DFT results

ordered CoGe0.25Si0.75 (No. 26)
functional: GFN1-xTB (tight binding)
remark: doubtful: it relaxed to a cell whose proportions differ from the given one's by over 8%
bulk modulus: 166 GPa

AgInCuSn (No. 6), at 4.5 GPa
functional: GGA-PBEsol
longest distance from Ag to its first shell of neighbours: 3.294 Å
change in volume: -5.299 %

MnPSe3 (R-3), at 4 GPa
functional: rSCAN
theoretical smallest direct gap: 1.166 eV
lab value: MnPSe3 (R-3) at ambient pressure: band gap = 2.29 eV (295 K, optical transmission)

Ge2Sb2Te5 (GST-225) (No. 8), -3% uniaxial strain along [001]
functional: r²SCAN
energy relative to the unstrained cell: 5.939 meV/atom
uniaxial stress, positive in tension: -2.026 GPa

Ga3AlN4 (Pm), +3% shear strain between [010] and [001]
functional: GFN1-xTB (tight binding)
energy relative to the unstrained cell: 1.960 meV/atom
shear stress: 1.633 GPa

Al3PAsSb (No. 156)
functional: SCAN
mean electron effective mass: 0.34 electron masses

In5GaTe2Se4, two-dimensional structure, -1.5% biaxial strain in its plane
functional: GGA-PBEsol
remark: doubtful
ionization potential: 5.33 eV

Y2AlGaO6 (No. 146)
functional: MACE-MPA-0 (machine-learned potential)
elastic constant C44: 61.62 GPa
Poisson's ratio (Hill average): 0.319
longitudinal speed of sound in a polycrystal: 7.067 km/s
transverse speed of sound in a polycrystal: 3.642 km/s
elastic Debye temperature: 528.9 K